DFT results

| compound | space group | functional | cell volume per atom [Å^3/atom] | experimental value |
|---|---|---|---|---|
| Mg$_{2}$Y$_{2}$AgAu$_{3}$ | I4mm, no. 107 | MACE-MPA-0 (machine-learned potential) | 21.0 | - |
| delafossite CuInO2 | R-3m | MACE-MPA-0 (machine-learned potential) | 14.4 | volume 13.60 Å³/atom (diffraction) |